## HfZrWSe6 (space group No. 149)
OFR2 results
remark: doubtful: it includes the strain energy of another functional's geometry
ΔEf: -1.0 eV/atom

## CaPd4O8 (space group No. 166), in the unit cell of BaPd4O8
hybrid DFT (HSE06) results
calculated energy gap: 0.0 eV

## CBrN (space group No. 160)
rVV10 results
ΔEf: 0.3 eV/atom
measured: CBrN (Pmmn): formation enthalpy 0.47 eV/atom (298 K, alkaline hydrolysis calorimetry)

## MgPt2Al (space group No. 123)
MS-PBEl results
mean atomic volume: 15 Å³ per atom

## IrCo8 (space group No. 139), at p = 16 GPa
DFT (PBEsol) results
unit cell dimension a: 7.305 angstrom
unit-cell edge length c: 3.448 angstrom
density ρ: 11.98 g/cm3
average distance from each atom to its closest neighbor: 2.379 angstrom
shortest bond length from Co to its first coordination sphere: 2.364 angstrom
longest center-to-vertex distance in the Co coordination polyhedron: 2.503 angstrom

## monteponite (cadmium oxide), [001] axis strained uniaxially by +2.25%
PET-OMAD-S (machine-learned potential) results
mean atomic volume: 13 Å³ per atom
measured: unstrained CdO (Fm-3m): volume 12.94 Å³/atom (diffraction)

## Cs2AlGaC4O12 (space group P-1), +1% uniaxial strain along [100]
PET-OMat-S (machine-learned potential) results
mean atomic volume: 14 Å³ per atom

## RuCuAl4 (space group C2/m)
DFT-LDA results
ΔEf: -0.4 eV/atom

## Pt3AgNi4 (space group No. 10)
DFT (PBEsol) results
mean distance d_avg of the 12 nearest atoms from the Ni site: 2.609 angstrom

## MgVF6 (space group C2/m), C2/m order with 56% unlike pairs
DFT (PBEsol) results
mean atomic volume: 13 Å³ per atom

## Sn3GeTe4 (space group No. 13), [001] axis strained uniaxially by -1.5%
DFT (PBEsol) results
strain-induced change in total energy: 0.954 meV atom⁻¹
axial stress under uniaxial loading (tensile positive): -0.704 GPa

## BaAuSn (space group No. 194)
DFT (PBEsol) results
bulk elastic modulus: 47 GPa

## Ba2ZnAsSb (space group No. 36)
PET-OMAD-S (machine-learned potential) results
lowest zone-center optical phonon frequency (negative if imaginary): 41.75 cm^-1

## In5N4P (space group R3m)
PET-MAD-S 1.6 (machine-learned potential) results
ΔEf: -0.1 eV/atom

## C2N4O4S3 (space group No. 15), (001)-plane biaxial strain: -3%
r²SCAN+rVV10 results
mean atomic volume: 14 Å³ per atom
measured: unstrained C2N4O4S3 (C2/c): volume 15.61 Å³/atom (293 K, diffraction)

## ScTi2InN (space group No. 123)
DFT (r2SCAN) results
bulk elastic modulus: 143 GPa

## Sn2CdS3 (space group No. 139)
rVV10 results
lowest zone-center optical phonon frequency (negative if imaginary): -50.91 cm^-1

## ZrTi2Pd5 (space group P4/mmm)
hybrid DFT (HSE06) results
calculated energy gap: 0.0 eV

## CuGaO2 (copper gallium oxide) (space group No. 5), C2 configuration
DFT (r2SCAN) results
remark: doubtful: it includes the strain energy of another functional's geometry
E − E(I-42d ordering): 62.37 meV atom⁻¹

## scheelite-type yttrium orthovanadate, at p = 6 GPa
hybrid DFT (HSE06) results
unit cell dimension a: 4.966 angstrom
unit-cell edge length c: 11.03 angstrom
density ρ: 4.976 g/cm3
average distance from each atom to its closest neighbor: 1.808 angstrom
shortest bond length from O to its first coordination sphere: 1.705 angstrom
longest center-to-vertex distance in the O coordination polyhedron: 1.705 angstrom
measured: YVO4 (I41/a) at ambient pressure: a = 5.032, c = 11.233 Å (powder, synchrotron X-ray diffraction); YVO4 (I41/amd) at ambient pressure: density 4.23 g/cm³ (single crystal, 300 K)

## LuInCl2Br4 (space group No. 5), in the unit cell of YLuCl2Br4
B1WC results
calculated energy gap: 3.9 eV

## Cr2FePtNi2 (space group P4mm)
MS1 results
remark: doubtful: it includes the strain energy of another functional's geometry
ΔEf: 0.0 eV/atom

## Pd6Se (space group No. 166), [1-100] axis strained uniaxially by +1%
GFN1-xTB (tight binding) results
mean atomic volume: 16 Å³ per atom

## Nb4ZrSTe9 (space group No. 8)
rVV10 results
calculated energy gap: 0.0 eV

## UCo2 (space group Fd-3m)
DFT (PBEsol) results
electronic density of states near the Fermi level (within about 0.2 eV): 1.508 states/eV per atom
spin polarization near EF: 24.76 %
maximum spin magnetic moment on a single atom: 0.764 Bohr magnetons

## C10H6N4O4 (space group Fmmm)
HSE06+D3(BJ) results
calculated min. direct gap: 2.997 eV
hole eff. mass (directional harmonic avg.): 1.743 m₀

## ZrNAt (space group No. 59)
rev-vdW-DF2 results
ΔEf: -1.5 eV/atom

## CaNiCl6 (space group No. 148)
hybrid DFT (HSE06) results
bulk elastic modulus: 25 GPa

## RhAu8 (space group No. 139)
PET-OMat-S (machine-learned potential) results
mean atomic volume: 17 Å³ per atom

## cubic calcium fluoride, (110)-plane biaxial strain: +1.5%
hybrid DFT (HSE06) results
electron effective mass: 0.55 m₀

## Al2B4N5P (space group No. 156)
rev-vdW-DF2 results
ΔEf: -0.6 eV/atom

## MnAl2Si (space group No. 194)
MACE-MPA-0 (machine-learned potential) results
mean atomic volume: 13 Å³ per atom